First-principles data

* tetragonal Li2TaAsO6 (P4/m, tetragonal): PET-OMat-S (machine-learned potential) shear modulus (VRH average) 111.4 GPa, E_VRH 271.9 GPa, c11 275.4 GPa, c12 123.6 GPa, c13 59.22 GPa, c33 433.0 GPa
* cubic PbSrHf2O6 (Fm-3m, cubic): SevenNet-l3i5+D3(BJ) (machine-learned potential) shear modulus (VRH average) 92.20 GPa, E_VRH 234.2 GPa, energy per atom referenced to the P4/mmm structure -3.13 meV atom⁻¹, Poisson's ratio (Voigt–Reuss–Hill average) 0.270, longitudinal sound velocity v_l (polycrystalline) 5.758 km s⁻¹, v_t (polycrystal) 3.232 km s⁻¹
* cubic BaPbO3: DFT-PBEsol shear modulus (VRH average) 66.14 GPa, E_VRH 166.1 GPa, c11 227.2 GPa, c12 56.14 GPa, c44 55.63 GPa
* monoclinic LiZnN (P21/c, monoclinic): SevenNet-l3i5+D3(BJ) (machine-learned potential) shear modulus (VRH average) 36.95 GPa, E_VRH 95.89 GPa, highest zone-center phonon frequency of the computed cell 620.6 cm^-1, Poisson's ratio (Voigt–Reuss–Hill average) 0.297, longitudinal sound velocity v_l (polycrystalline) 5.396 km s⁻¹, v_t (polycrystal) 2.898 km s⁻¹
* MnCoPtNi (Pmmm): PET-OMat-S (machine-learned potential) shear modulus (VRH average) 96.57 GPa, E_VRH 227.9 GPa
* tetragonal PbSnSe2 (P4/mmm, tetragonal): PET-OMat-S (machine-learned potential) shear modulus (VRH average) 22.56 GPa, E_VRH 58.28 GPa, c11 75.45 GPa, c12 50.87 GPa, c13 13.32 GPa, c33 113.8 GPa
* rhombohedral YGaO3 (R32, rhombohedral): DFT-PBEsol shear modulus (VRH average) 64.27 GPa, E_VRH 171.6 GPa, c11 290.5 GPa, c12 149.1 GPa, c13 122.6 GPa
* SnHfO4 (P-421m): PET-MAD-S 1.6+D3(BJ) (machine-learned potential) shear modulus (VRH average) 105.2 GPa, E_VRH 271.9 GPa, c11 277.5 GPa, c12 183.9 GPa, c13 158.1 GPa, c33 439.6 GPa
* HfNb3N4 (Imm2): PET-OMat-S (machine-learned potential) shear modulus (VRH average) 159.8 GPa, E_VRH 408.2 GPa, Poisson's ratio (Voigt–Reuss–Hill average) 0.277, longitudinal sound velocity v_l (polycrystalline) 7.350 km s⁻¹, v_t (polycrystal) 4.080 km s⁻¹, Θ_D (elastic) 606.6 K
* tetragonal SrPbTi2O6 (P4/mmm, tetragonal), constrained to the SrCaTi2O6 lattice: DFT-PBEsol shear modulus (VRH average) 117.7 GPa, E_VRH 298.5 GPa, c11 381.2 GPa, c12 130.3 GPa, c13 131.3 GPa
* tetragonal MnCl2 (P42/nmc, tetragonal), constrained to the ZnCl2 lattice: SevenNet-0+D3(BJ) (machine-learned potential) shear modulus (VRH average) 4.59 GPa, E_VRH 13.02 GPa, c11 45.64 GPa, c12 17.05 GPa, c13 22.42 GPa, c33 28.57 GPa
* monoclinic Pt4SiGe3 (Pm, monoclinic): MACE-MPA-0 (machine-learned potential) shear modulus (VRH average) 48.19 GPa, E_VRH 131.0 GPa
* cubic HfSiO4 (F-43m, cubic): MACE-MPA-0 (machine-learned potential) shear modulus (VRH average) 20.44 GPa, E_VRH 57.65 GPa, c11 125.8 GPa, c12 97.02 GPa, c44 25.90 GPa, Poisson's ratio (Voigt–Reuss–Hill average) 0.410 [experiment: HfSiO4 (I41/amd): Young's modulus = 297 GPa (powder, nanoindentation)]
* marcasite-type OsAs2: DFT-r2SCAN shear modulus (VRH average) 135.5 GPa, E_VRH 325.5 GPa, Poisson's ratio (Voigt–Reuss–Hill average) 0.201, longitudinal sound velocity v_l (polycrystalline) 5.720 km s⁻¹, v_t (polycrystal) 3.498 km s⁻¹
* cubic Mg4SnSiO8 (F-43m, cubic): rigid-ion Morse (force field) shear modulus (VRH average) 57.58 GPa, E_VRH 153.1 GPa, c11 202.8 GPa, c12 122.7 GPa, c44 73.46 GPa, Poisson's ratio (Voigt–Reuss–Hill average) 0.329
* monoclinic ScGaO3 (C2/m, monoclinic): MACE-MPA-0 (machine-learned potential) shear modulus (VRH average) 68.01 GPa, E_VRH 177.0 GPa, Poisson's ratio (Voigt–Reuss–Hill average) 0.301, longitudinal sound velocity v_l (polycrystalline) 7.329 km s⁻¹, v_t (polycrystal) 3.908 km s⁻¹, Θ_D (elastic) 565.7 K